Computed values

## rutile FeF2 (P4_2/mnm)
r2SCAN+U shifted to the HSE06 gap results
long-wavelength limit of the optical refractive index n_∞: 1.55
optical permittivity ε_opt: 2.39
refractive index at 589 nm: 1.56
double refraction at long wavelengths: 0.004
birefringence at 589 nm: 0.004
Abbe number V_d: 57
measured: refractive index = 1.514 (tetragonal, single crystal, at 589 nm, in the basal plane, 298 K)

## CaSc2Te4 (P2/m)
r2SCAN shifted to the HSE06 gap with spin–orbit coupling results
long-wavelength limit of the optical refractive index n_∞: 2.97
optical permittivity ε_opt: 8.83
refractive index at 589 nm: 3.73
double refraction at long wavelengths: 0.308
birefringence at 589 nm: 0.704
absorption threshold for vertical transitions at α = 1 μm⁻¹: 1.51 eV

## monoclinic Ga2S3
r2SCAN shifted to the HSE06 gap results
long-wavelength limit of the optical refractive index n_∞: 2.34
optical permittivity ε_opt: 5.47
refractive index at 589 nm: 2.45
double refraction at long wavelengths: 0.039
birefringence at 589 nm: 0.041
Abbe number V_d: 16
measured: size of the birefringence = 0.0239 (β, monoclinic, single crystal); Ga2S3 (γ, F-43m): electronic permittivity = 5.8 (298 K, infrared reflectivity)

## Hf3O3N2 (Cm)
r2SCAN shifted to the HSE06 gap results
long-wavelength limit of the optical refractive index n_∞: 2.19
optical permittivity ε_opt: 4.81
refractive index at 589 nm: 2.25
double refraction at long wavelengths: 0.146
birefringence at 589 nm: 0.175
Abbe number V_d: 28

## Cs4YNp3S8 (R-3m)
r2SCAN+rVV10 shifted to the HSE06 gap results
long-wavelength limit of the optical refractive index n_∞: 2.37
optical permittivity ε_opt: 5.61
refractive index at 589 nm: 2.51
double refraction at long wavelengths: 0.321
birefringence at 589 nm: 0.361
absorption threshold for vertical transitions at α = 1 μm⁻¹: 1.38 eV

## YF3 (Cmcm)
r2SCAN shifted to the HSE06 gap results
long-wavelength limit of the optical refractive index n_∞: 1.57
optical permittivity ε_opt: 2.46
refractive index at 589 nm: 1.58
double refraction at long wavelengths: 0.050
birefringence at 589 nm: 0.051
Abbe number V_d: 100
measured: YF3 (Pnma): refractive index = 1.46 (at 2500 nm), electronic permittivity = 2.453 (along c, 295 K, polarized infrared reflectance)

## WO2IBr (Cc)
r2SCAN+rVV10 shifted to the HSE06 gap results
long-wavelength limit of the optical refractive index n_∞: 2.97
optical permittivity ε_opt: 8.80
refractive index at 589 nm: 3.25
double refraction at long wavelengths: 0.857
birefringence at 589 nm: 0.795
absorption threshold for vertical transitions at α = 1 μm⁻¹: 1.43 eV

## TlSmMo2O8 (P4/nnc)
r2SCAN shifted to the HSE06 gap results
long-wavelength limit of the optical refractive index n_∞: 2.10
optical permittivity ε_opt: 4.42
refractive index at 589 nm: 2.16
double refraction at long wavelengths: 0.030
birefringence at 589 nm: 0.035
Abbe number V_d: 25